Calculated properties

- cadmium orthotellurate (P2₁/c, No. 14): r2SCAN energy of formation -1.30 eV per atom
- NpBa₂K₃O₆ (C2/m, No. 12): r2SCAN site moments (Np) 1.85 μB
- C₅H₁₁CoNO₇S (P2₁, No. 4): r2SCAN+rVV10 energy of formation -0.73 eV per atom
- CeCm₃(PO₄)₄ (Cm, No. 8): r2SCAN+U shifted to the HSE06 gap refractive index at 589 nm (at 41° from c) 1.73, refractive index at 589 nm (along b) 1.73, refractive index at 589 nm (at 49° from a) 1.80
- InPd₆Mo (P4/mmm, No. 123): r2SCAN plasma frequency 2.75 eV, rms Fermi velocity 3.21 ×10⁵ m/s, resistivity times mean free path 23.0 ×10⁻¹⁶ Ω m², lowest plasma frequency 1.96 eV, highest plasma frequency 3.07 eV, resistivity times mean free path along best axis 18.2 ×10⁻¹⁶ Ω m²
- In₂EuAs₂ (P6₃/mmc, No. 194): r2SCAN+rVV10 magnetisation 0.60 T, spin polarisation at Fermi level 85 % [observed: saturation moment per atom = 1.38 μB (single crystal, in a saturating field, 2 K, magnetization isotherm)]
- CsAgScCl5 (C2/c): r2SCAN+rVV10 mean Bader basin volume (Cs) 36.6 Å³, mean Bader basin volume (Ag) 24.7 Å³, mean Bader basin volume (Sc) 9.7 Å³, mean Bader basin volume (Cl) 31.6 Å³
- Rb₂CuCl₄·2H₂O (P4₂/mnm, No. 136): r2SCAN + SOC spin magnetisation 0.05 T
- Ti₅CN₄ (Immm, No. 71): r2SCAN plasma frequency 6.63 eV, rms Fermi velocity 6.56 ×10⁵ m/s, resistivity times mean free path 7.60 ×10⁻¹⁶ Ω m², lowest plasma frequency 6.37 eV, highest plasma frequency 7.09 eV, resistivity times mean free path along best axis 6.77 ×10⁻¹⁶ Ω m²
- ordered W₀.₅Mo₀.₅ (Imma, No. 74): r2SCAN states at the Fermi level per eV per atom of its element (W 5d) 0.33, states at the Fermi level per eV per atom of its element (Mo 4d) 0.44
- Cu₂Mg₄La (Cmmm, No. 65): r2SCAN nearest neighbours (Cu–Cu) 2.44 Å, nearest neighbours (Mg–Cu) 2.73 Å, nearest neighbours (La–Cu) 3.26 Å
- PtAgCl₆ (C2/c, No. 15): r2SCAN+rVV10 net moment 0.00 μB per atom
- MoV₂Nb (P4/mmm, No. 123): r2SCAN energy of formation -0.04 eV per atom
- Rb4Pu3ZrS8 (R-3m): r2SCAN+rVV10 magnetisation 0.43 T, spin polarisation at Fermi level 100 %
- BaMoO4 (P21/m): r2SCAN hole mass (along a) 1.5 m_e, hole mass (normal to the ab plane) 8.6 m_e, hole mass (along b) 31 m_e
- Cu₃Ca₅ (I4/mcm, No. 140): r2SCAN resistivity times mean free path along worst axis 25.0 ×10⁻¹⁶ Ω m²